First-principles data

HSE06 gives Gd2Cu2As3O in P4/nmm a calculated band gap of 0.0 eV.
r²SCAN predicts that Y3Mg2Os in P4/mmm has a volume of 25 Å³/atom.
r²SCAN gives Pd5TlP in P4/mmm a magnetic moment of 0.0 μB/atom.
Boltzmann equation in r²SCAN+rVV10, with N's mass set to 56 gives Nb3N2 in R-3c (temperature: 300, mass of: N, mass: 56.0) a mean width of the phonons, as a share of their frequency, at 300 K by the Boltzmann equation in r2SCAN, with one element's mass changed of 0.23 %, a share of the lattice thermal conductivity that is tunnelling between modes at 300 K by the Boltzmann equation in r2SCAN, with one element's mass changed of 0.59 %, a share of the heat-carrying phonons' scattering that is by four-phonon collisions at 300 K by the Boltzmann equation in r2SCAN, with one element's mass changed of 3.9 % and a free path beyond which half of the heat is carried at 300 K by the Boltzmann equation in r2SCAN, with one element's mass changed of 62.8 nm.
Boltzmann equation in r²SCAN gives beta-strontium orthosilicate in P2_1/c a share of the lattice thermal conductivity that is tunnelling between modes at 300 K by the Boltzmann equation in r2SCAN of 23.59 %, a ratio of the lattice thermal conductivity in r2SCAN at 300 K in the best direction to that in the worst of 1.57, a lattice thermal conductivity in r2SCAN at 300 K in the worst direction of 1.50 W/(m K), a mean width of the phonons, as a share of their frequency, in r2SCAN at 300 K of 3.3 % and a mean lattice thermal conductivity at 300 K by the Boltzmann equation in r2SCAN of 1.83 W/(m K).
PBEsol predicts that CaMn2Ge2 in I4/mmm has a largest atomic moment of 2.10 μB, a magnetisation of 0.00 T, a size of the spin polarisation at Fermi level of 0.00 % and a lead of parallel spins over the best other order of -19 meV per magnetic atom. In experiments on CaMn2Ge2 (I4/mmm), the ordered moment is 2.67 μB (for Mn, 2 K, neutron powder diffraction).
r²SCAN gives TlCu2TaS4 in Ama2 a formation energy of -0.8 eV/atom.
r²SCAN+rVV10 predicts that YBi3S6 in R-3 has a volume of 27 Å³/atom.
r²SCAN gives Gd7Ni2Te2 in Imm2 a bulk modulus of 58 GPa.
r²SCAN predicts that a (11-22)-oriented ScHf surface in P-6m2 has a work function of 3.5 eV.
optB86b-vdW gives Bi8Se3 in R-3m a magnetic moment of 0.0 μB/atom.
rev-vdW-DF2 gives Th2AsN2 in P-3m1 a formation energy of -1.6 eV/atom.
a device simulation on DFT inputs predicts that Ba2CuO2Cl in R-3m (wavelength: 248, thickness: 2000, diameter: 80, bias: 5, gap: HSE06, bands: semilocal, electron mobility: 11, permittivity: 11) (remark: with an input set by hand) has a mobility of electrons in the photodiode of 11.0 cm²/(V s).
r²SCAN predicts that ZnSiAsP in Cc (temperature: 300) has a lattice thermal conductivity along c at 300 K by the Boltzmann equation in r2SCAN of 23.33 W/(m K).
r²SCAN predicts that the (111) facet of HfO2 (hafnium oxide) in Pbcn has a surface energy of 1.5 J/m2.
r²SCAN gives a (21-30)-oriented Rh6Sn3B2Bi2 surface in P-62m a surface energy of 1.1 J/m2.
HSE06 gives CuIn2PSe2 in I-4m2 a lattice thermal conductivity along a at 300 K by the Boltzmann equation in HSE06 of 8.82 W/(m K), a lattice thermal conductivity along b at 300 K by the Boltzmann equation in HSE06 of 8.82 W/(m K), a lattice thermal conductivity along c at 300 K by the Boltzmann equation in HSE06 of 6.13 W/(m K), a free path beyond which half of the heat is carried at 300 K by the Boltzmann equation in HSE06 of 281.7 nm, a mean lattice thermal conductivity with one isotope of each element at 300 K by the Boltzmann equation in HSE06 of 7.96 W/(m K) and a share of the heat-carrying phonons' scattering that is by four-phonon collisions at 300 K by the Boltzmann equation in HSE06 of 18.2 %.
r²SCAN+U gives CaLaFeSnO6 in Pc (remark: without scattering by spins) a lattice thermal conductivity along a at 300 K by the Boltzmann equation in r2SCAN+U of 4.01 W/(m K), a lattice thermal conductivity along b at 300 K by the Boltzmann equation in r2SCAN+U of 3.50 W/(m K), a lattice thermal conductivity along c at 300 K by the Boltzmann equation in r2SCAN+U of 3.91 W/(m K), a lattice thermal conductivity in its best direction at 300 K by the Boltzmann equation in r2SCAN+U of 4.02 W/(m K) and a mean lattice thermal conductivity with one isotope of each element at 300 K by the Boltzmann equation in r2SCAN+U of 3.82 W/(m K).
r²SCAN+rVV10 predicts that Sr3Ge2Sb4 in P2_1/c has a lowest optical vibration at Γ of 28 cm⁻¹, a highest vibration at Γ, with the longitudinal shift of 251 cm⁻¹ and a largest principal static permittivity of 18.6.
r²SCAN gives ZnSc6S4 in Cmcm a bulk modulus of 94 GPa.
r²SCAN predicts that ordered Mg0.75Cd0.25O in Pmn2_1 has a formation energy of -2.4 eV/atom.
r²SCAN gives TbNb2Fe9 in R-3m a shear modulus of 88 GPa and a Young's modulus of 220 GPa.
r²SCAN+U gives NiV4(PO4)6 in P-1 a calculated least direct gap of 1.19 eV.
r²SCAN gives Zn2AsN3 in Cmc21 a lattice thermal conductivity along a at 300 K by the Boltzmann equation in r2SCAN of 37.30 W/(m K), a lattice thermal conductivity along b at 300 K by the Boltzmann equation in r2SCAN of 37.46 W/(m K), a lattice thermal conductivity along c at 300 K by the Boltzmann equation in r2SCAN of 41.11 W/(m K), a free path beyond which half of the heat is carried at 300 K by the Boltzmann equation in r2SCAN of 341.1 nm, a mean lattice thermal conductivity with one isotope of each element at 300 K by the Boltzmann equation in r2SCAN of 40.21 W/(m K) and a share of the heat-carrying phonons' scattering that is by four-phonon collisions at 300 K by the Boltzmann equation in r2SCAN of 4.6 %.
Meep, on r²SCAN+rVV10 with the gap of HSE06 predicts that glaserite-type Tl2MoO4 in P-3m1 has an efficiency of a flat lens's zone at 532 nm of 44.1 %.
r²SCAN gives L12 ScIr3 in Pm-3m a density of 17.17 g/cm³, an energy above competing phases of 7 meV/atom, a cohesive energy of 6.99 eV/atom and a states at Fermi level of 1.07 per eV per atom.
r²SCAN gives ordered Ge0.125Si0.875 in R-3m an electronic permittivity of 12.04, a lowest optical vibration at Γ of 92 cm⁻¹ and a highest vibration at Γ, with the longitudinal shift of 508 cm⁻¹.
Meep, on r²SCAN+rVV10 with the gap of HSE06 gives GeSb4S7 in P-3m1 (gap: HSE06, wavelength: 193, period: 100, width: 30, height: 150) a wire-grid extinction ratio at 193 nm of 11.4 dB and a wire-grid transmittance at 193 nm of 25 %.
r²SCAN gives TiNb4C4 in C2/m a magnetic moment of 0.0 μB/atom.
Boltzmann equation in r²SCAN, with Sr's mass set to 300 predicts that SrPd3O6 in Cmmm (temperature: 300, mass of: Sr, mass: 300.0) (remark: without scattering by electrons) has a lattice thermal conductivity along b at 300 K by the Boltzmann equation in r2SCAN, with one element's mass changed of 25.13 W/(m K) and a lattice thermal conductivity along c at 300 K by the Boltzmann equation in r2SCAN, with one element's mass changed of 36.91 W/(m K).
HSE06+D3 gives AgScS2 in R3m a calculated least direct gap of 2.94 eV, a calculated band gap with spin-orbit coupling of 2.05 eV, a density of 4.51 g/cm³ and an energy above competing phases of 21 meV/atom.
PBEsol predicts that a (101)-oriented Ni2GaS3 surface in Cc (non-spin-polarized) has a surface energy of 0.6 J/m2.